Computed values

GaAlSc2SiO8 (space group Cm), biaxial ε∥ = +2%, (010) plane by PBE0 -> calculated direct band gap 6.266 eV
SiSe2 (space group I-42d) by PBEsol (remark: without LO-TO splitting) -> highest-frequency Γ mode without LO–TO splitting 443 cm-1 [experiment: SiSe2 (bulk chain structure of edge-sharing tetrahedra, Ibam): highest zone-centre phonon = 515 cm⁻¹ (Raman)]
LuOBiS2 (space group P4/nmm) by PBE+D3(BJ) (remark: without LO-TO splitting) -> highest-frequency Γ mode without LO–TO splitting 525 cm-1
FeNi (space group R-3m), biaxially strained by +1.5% in the (0001) plane, cell otherwise fixed by EAM (force field) -> strain energy Es 5.587 meV atom⁻¹, average in-plane normal stress (+ tensile, − compressive) 5.095 GPa
Rb4Br3Cl (space group Im-3m) by PBEsol -> electron effective mass 0.32 m_e
YLuTa2O8 (space group P2), -2.4% biaxial strain in the (010) plane by r2SCAN -> volume per atom 11.8 Å^3/atom
BAs (space group F-43m), fixed BP cell by r2SCAN -> calculated direct band gap 3.643 eV [experiment: unstrained BAs (F-43m): smallest direct gap = 4.12 eV (298 K, ellipsometry)]
Ge2SeTe, 2D sheet, uniaxially strained in-plane by -2%, normal to a shortest lattice vector by r2SCAN+rVV10 -> electron affinity χ 3.68 eV